Computed values

Task: estimate the DFT-PBEsol result for LaLu$_5$Al$_2$O$_{12}$ (space group Cm).
Answer: ΔE$_f$ -3.47 eV per atom

Q: What does HSE06@PBE give for a 2D sheet of Sb₂SSeTe (space group No. 160) (3 layers)?
A: The calculated band gap is 0.61 eV.

Task: estimate the DFT-r2SCAN result for ScInSi$_2$O$_7$ (space group C2).
Answer: unit-cell edge length a 6.591 Å, unit-cell edge length b 8.567 Å and c 4.700 Å

Q: What does WC give for the (0001) surface of Mo3TlSe3 (space group P63/m) (8.9 Å film) (remark: doubtful: it includes the strain energy of another functional's geometry)?
A: The surface formation energy is 1.14 J m-2.

Task: estimate the DFT (LDA) result for a sheet of SnGeBi4Te8 (space group C2/m) (1 layer).
Answer: electron affinity χ 4.57 eV

Q: What does DFT-PBE give for a gallium-on-silicon substitution (site 2 of 9) in GeSi$_3$ (space group Pm) (1/18 substitution)?
A: The calculated largest gap near E$_F$ is 0.279 eV and the calculated E$_{gap}$ (HOMO-LUMO) is 0.000 eV.

Q: What does DFT-PBEsol give for a (10$\bar{1}$0)-oriented surface of In (space group P6$_3$/mmc) (film 8.7 angstroms in thickness)?
A: The surface formation energy is 0.43 J m-2.
When In (I4/mmm) is measured, the mean surface energy is 0.6 J/m².

Q: What does DFT-PBEsol give for neutral interstitial carbon in spinel Lu$_2$MnS$_4$ (supercell of 28 atoms)?
A: The largest displacement magnitude among host-lattice atoms is 1.463 Å.

Q: What does PET-OMat-S+D3(BJ) (machine-learned potential) give for Mg$_2$ZnCl$_6$ (space group C2/m)?
A: The ΔE$_f$ is -1.88 eV per atom.

Task: estimate the revPBE result for K10Au2AsP3 (space group P3m1).
Answer: ΔE$_f$ -0.39 eV per atom

Q: What does AM05 give for a neutral single vacancy in Pd (space group Fm$\bar{3}$m) (27-atom host supercell, chemical potentials taken from the elemental phases) (remark: doubtful: it includes the strain energy of another functional's geometry)?
A: The formation enthalpy is 1.72 eV.
In the lab, Pd (Fm-3m) shows a vacancy formation energy of 1.85 eV (by positron annihilation).

Task: estimate the DFT-r2SCAN result for a tin-on-indium substitution (site 1 of 2) in In$_2$Ga$_2$AlP$_5$ (space group Cm) (1/6 substitution).
Answer: unit-cell edge length a 13.12 Å, unit-cell edge length b 3.981 Å, c 9.850 Å, mean dopant–neighbour distance over the 4 closest atoms 2.577 Å and per-atom volume change ΔV/V$_0$ 0.522 %

Task: estimate the PBE+D3 result for wurtzite ZnS ((0001) biaxial strain, ε$_∥$ = -0.5%).
Answer: calculated largest gap near E$_F$ 2.061 eV and calculated E$_{gap}$ (HOMO-LUMO) 2.061 eV
When unstrained ZnS (2H, P63mc) is measured, the band gap is 3.91 eV (2 K, gap at Gamma).

Task: estimate the DFT-PBEsol result for HfWO$_5$ (space group Pmc2$_1$).
Answer: unit-cell edge length a 3.750 Å, unit-cell edge length b 6.199 Å and c 11.43 Å

Q: What does PET-OMat-S (machine-learned potential) give for a (10$\bar{1}$0)-oriented surface of epsilon-TaN (space group P$\bar{6}$2m) (film 7.6 angstroms in thickness)?
A: The surface formation energy is 2.13 J m-2.

Q: What does r2SCAN+SOC give for a (10$\bar{1}$0)-oriented surface of PtTe$_2$ (space group P$\bar{3}$m1) (film 3.5 angstroms in thickness)?
A: The IP is 4.66 eV.

Task: estimate the DFT-PBEsol result for a (100)-oriented surface of Pb$_4$SnSe$_5$ (space group I4/mmm) (film 8.6 angstroms in thickness).
Answer: surface formation energy 0.35 J m-2

Task: estimate the DFT-PBE result for Li$_2$GaAlO$_4$ (space group C222$_1$) (remark: doubtful: it includes the strain energy of another functional's geometry).
Answer: ΔE$_f$ -2.29 eV per atom

Task: estimate the DFT (LDA) result for Zr4Co4Bi3Sb (space group P-43m) (remark: doubtful: it includes the strain energy of another functional's geometry).
Answer: excess enthalpy over a mechanical mixture of F$\bar{4}$3m ZrCoBi and F$\bar{4}$3m ZrCoSb 2.091 meV per atom

Task: estimate the DFT-PBE result for a (110)-oriented surface of Al$_2$MnCu (space group P4/mmm) (film 4.0 angstroms in thickness).
Answer: WF 4.44 eV

Task: estimate the DFT (LDA) result for a (100)-oriented surface of tetragonal MoO$_2$ (film 11.7 angstroms in thickness).
Answer: net spin moment 0.34 μB per atom

Task: estimate the DFT-PBE result for a (11$\bar{2}$0)-oriented surface of RbAsF$_6$ (space group R$\bar{3}$) (film 11.7 angstroms in thickness).
Answer: electron affinity χ 4.42 eV

Task: estimate the DFT (LDA) result for Ni$_2$GaAl$_2$ (space group P3m1).
Answer: calculated band gap 0.00 eV

Q: What does DFT-r2SCAN give for Ti$_3$Ta$_5$C$_4$ (space group P3m1)?
A: The average DOS within approximately ±0.4 eV of the Fermi level is 0.579 states/eV per atom.

Q: What does PET-MAD-S 1.6+D3(BJ) (machine-learned potential) give for a neutral tellurium monovacancy (site 9 of 9) in BiSbTe$_3$ (space group P1) (30-atom host supercell, chemical potentials taken from the elemental phases)?
A: The formation enthalpy is 1.71 eV.

Q: What does rev-vdW-DF2 give for Ge$_4$SSe$_3$ (space group Pm)?
A: The K$_0$ is 29 GPa.

Task: estimate the DFT-PBE result for PbF2 (space group Fm-3m).
Answer: V/N 17.9 Å^3/atom
As measured, PbF2 (Fm-3m) has a volume of 17.38 Å³/atom (diffraction).

Task: estimate the DFT (LDA) result for a (10$\bar{1}$0)-oriented surface of MoAl$_5$ (space group P6$_3$22) (film 12.7 angstroms in thickness).
Answer: average DOS within approximately ±0.2 eV of the Fermi level 0.338 states/eV per atom

Q: What does DFT-r2SCAN give for an arsenic-on-sulfur substitution in a sheet of Cu$_2$WS$_4$ (6.25% As-doped)?
A: The calculated largest gap near E$_F$ is 1.110 eV and the calculated E$_{gap}$ (HOMO-LUMO) is 0.418 eV.

Task: estimate the DFT-PBEsol result for a (010)-oriented surface of cotunnite (PbCl$_2$) (film 4.5 angstroms in thickness).
Answer: nearest-neighbor distance averaged over all atoms 2.774 Å, distance between the top and bottom atomic planes of the slab 2.959 Å and closest atom–atom distance 2.760 Å

Q: What does DFT-r2SCAN give for a (11$\bar{2}$0)-oriented surface of B$_2$AlAsSb$_2$ (space group P3m1) (film 3.8 angstroms in thickness)?
A: The electron affinity χ is 4.02 eV.

Q: What does DFT-r2SCAN give for a (11$\bar{2}$0)-oriented surface of TaNbC$_2$ (space group P$\bar{6}$m2) (film 6.0 angstroms in thickness)?
A: The average DOS within approximately ±0.2 eV of the Fermi level is 0.402 states/eV per atom.